First-principles data

In the lab, Bi2Se3 (quintuple-layer structure, R-3m) shows a band gap of 0.3 eV (ARPES). In the lab, Bi2Se3 (tetradymite, R-3m) shows a band gap of 0.27 eV (298 K). When bismuth triselenide (Bi2Se3) in Fddd is calculated with HSE06, the calculated least direct gap is 1.06 eV and the calculated band gap with spin-orbit coupling is 0.61 eV. We ran HSE06 on GaAl2AsSe3 in Cm and found that its calculated least direct gap is 1.94 eV. We ran r2SCAN on CdZn(CO3)2 in P-1 and found that its calculated least direct gap is 4.16 eV. When rhombohedral perovskite potassium niobium oxide is calculated with HSE06, the calculated least direct gap is 4.63 eV. We ran HSE06 on TlYS2 in R-3m and found that its calculated least direct gap is 3.27 eV. We ran r2SCAN+D4 on LiSc(CN2)2 in R-3m and found that its calculated least direct gap is 2.79 eV. When RhReAs2Te2 in P2_1 is calculated with HSE06, the calculated least direct gap is 1.08 eV and the calculated band gap with spin-orbit coupling is 0.69 eV. When ZnAlAsSe in Pmm2 is calculated with HSE06, the calculated least direct gap is 1.85 eV, the density is 4.43 g/cm³ and the energy above competing phases is 48 meV/atom. When Tl2MgHfS4 in I-42m is calculated with HSE06, the calculated least direct gap is 2.10 eV. We ran HSE06 on Rb6O2Te in P-31m and found that its calculated least direct gap is 1.93 eV. We ran r2SCAN on ThB2P2O10 in P2/c (NSP calculation) and found that its calculated least direct gap is 5.67 eV. When Cu2BeSiSe4 in I-4 is calculated with HSE06, the calculated least direct gap is 2.37 eV. When CuGeBO4 in I-4 is calculated with HSE06, the calculated least direct gap is 2.72 eV. Experimentally, ZnV2O6 (C2/m) has a smallest direct gap of 2.6 eV (powder, diffuse reflectance). When brannerite-type ZnV2O6 in C2/m is calculated with HSE06, the calculated least direct gap is 3.72 eV. In experiments on BaCu2SnSe4 (Ama2), the band gap is 1.72 eV (orthorhombic). We ran HSE06 on BCTSe (BaCu2SnSe4) in Ama2 and found that its calculated least direct gap is 1.54 eV and its calculated band gap with spin-orbit coupling is 1.47 eV. We ran r2SCAN on KCdSb3O6 in R3 and found that its calculated least direct gap is 1.85 eV. When TiWB2O8 in I-4m2 is calculated with HSE06, the calculated least direct gap is 3.77 eV and the calculated band gap with spin-orbit coupling is 3.68 eV. We ran HSE06 on WMo2Se4S2 in P3m1 and found that its calculated least direct gap is 1.34 eV. When lead(II) orthovanadate (Pb3V2O8) in R-3m is calculated with HSE06, the calculated least direct gap is 4.36 eV. We ran HSE06 on YAgO2 in P6_3/mmc and found that its calculated least direct gap is 4.34 eV, its density is 5.75 g/cm³ and its energy above competing phases is -21 meV/atom. We ran HSE06 on Zn14As2S17 in Cm and found that its calculated least direct gap is 2.40 eV. When NaIn2AlF6 in Fm-3m is calculated with HSE06, the calculated least direct gap is 4.23 eV, the density is 4.42 g/cm³ and the energy above competing phases is 65 meV/atom. We ran HSE06 on lithium magnesium orthosilicate (Li2MgSiO4) in I-4 and found that its calculated least direct gap is 7.33 eV, its density is 2.63 g/cm³ and its energy above competing phases is 26 meV/atom. When rubidium tribromide (RbBr3) in R-3m is calculated with r2SCAN+rVV10, the calculated least direct gap is 2.44 eV. We ran HSE06 on cubic mercury(II) fluoride and found that its calculated least direct gap is 2.90 eV. When Zn3WN4 in Pmn2_1 is calculated with HSE06, the calculated least direct gap is 4.08 eV. When rubidium zirconium phosphate (RbZr2(PO4)3) in R-3c is calculated with r2SCAN, the calculated least direct gap is 5.15 eV. When Li4HgP2 in Immm is calculated with HSE06, the calculated least direct gap is 1.89 eV. When beryllium silicon nitride (BeSiN2) in Pmc2_1 is calculated with r2SCAN, the calculated least direct gap is 6.21 eV. We ran HSE06 on ferruccite (NaBF4) in Cmcm and found that its calculated least direct gap is 10.80 eV. When CaPb3Te4 in Pm-3m is calculated with r2SCAN, the calculated least direct gap is 1.15 eV. When Rb2SbSiF9 in R3m is calculated with HSE06, the calculated least direct gap is 7.07 eV.